First-principles data

Au2 O8 Pd5 (P2₁/c, monoclinic) by PBEsol → E_form -0.4 eV per atom
IrOs2O6 (P42/mnm) by r²SCAN → net spin moment 0.0 μ_B/atom
In1 Ti3 (Pm-3n, cubic) by r²SCAN → E_form -0.2 eV per atom
As2 Cd1 Ga4 Se4 (C222, orthorhombic) by r2SCAN+rVV10 → mean atomic volume 24 Å3/atom
In2 S3 (Cm, monoclinic) by r²SCAN → net spin moment 0.0 μ_B/atom
Co5 Ni7 (061) surface (Cmmm, orthorhombic) by r²SCAN → WF 5.0 eV
ordered MnGe₀.₅Si₀.₅ (P2₁, monoclinic) by r²SCAN → compression modulus 142 GPa
Ta5Ru3 (R-3m) by r²SCAN → mean atomic volume 16 Å3/atom
MoNOF7 (Cm) by r2SCAN+rVV10 → mean atomic volume 14 Å3/atom
Hg2SiTe4 (I-42m) by r2SCAN+rVV10 → mean atomic volume 34 Å3/atom
PdCu3Be4 (I4/mmm), (100) surface by r²SCAN → surface energy γ 1.9 J/m²
Bi2 Mn1 O6 Ti1 (Pc, monoclinic) by r2SCAN+U, at 0 K, by one route → spontaneous polarization 96.0 μC cm⁻²
ZnThN2 (P63/mmc), temperature: 300 by Boltzmann equation in r2SCAN → average lattice thermal conductivity at 300 K (r2SCAN) 19.9 W/m-K, lattice contribution to the thermal conductivity along the least conducting axis at 300 K, calculated by solving the BTE with the r²SCAN functional 19.39 W/m-K, ratio of maximum to minimum directional lattice thermal conductivity at 300 K from the Boltzmann transport equation with the r2SCAN functional 1.08, mean phonon Γ/ω at 300 K (r2SCAN BTE) 1.65 %, wave-like tunneling fraction of the lattice thermal conductivity at 300 K from the Boltzmann transport equation with r2SCAN 0.53 %
Cu1 Nb2 O6 (P2₁/c, monoclinic) by r2SCAN+U → mean atomic volume 12 Å3/atom; vs observed: Cu1 Nb2 O6 (Pbcn): volume 11.26 Å³/atom (diffraction)
MgTe (F-43m), (110) surface by r2SCAN+rVV10 → valence band maximum below the vacuum level 6.1 eV
YAlGe (Cmcm) by r²SCAN → net spin moment 0.0 μ_B/atom
Ge2 Hf1 Ni1 O7 (P1, triclinic) by r²SCAN → theoretical density 5.99 g/cm^3, decomposition energy (negative if stable) 75 meV atom⁻¹, cohesion energy 5.71 eV per atom
AgAl4Sb3Te2 (I-4m2) by r2SCAN+rVV10 → compression modulus 54 GPa
S2 W1 (0001) surface (R3m, rhombohedral) by r2SCAN+rVV10 → surface energy γ 0.2 J/m²
Bi2 O6 S1 (C2/c, monoclinic) by r²SCAN → mean atomic volume 13 Å3/atom
Ca4 S1 Sb2 (I-42d, tetragonal) by r²SCAN → ε∞ (r2SCAN) 8.08
C1 Ca2 P6 Tm6 (Fm-3m, cubic) by r²SCAN → theoretical density 6.16 g/cm^3, decomposition energy (negative if stable) 192 meV atom⁻¹, D(EF) 0.14 per eV per atom
Cl6 In3 K1 (Pmc2₁, orthorhombic) by r2SCAN+rVV10 → E_form -1.4 eV per atom
Al2 Ca3 Ge3 O12 (Ia-3d, cubic) by r²SCAN → compression modulus 155 GPa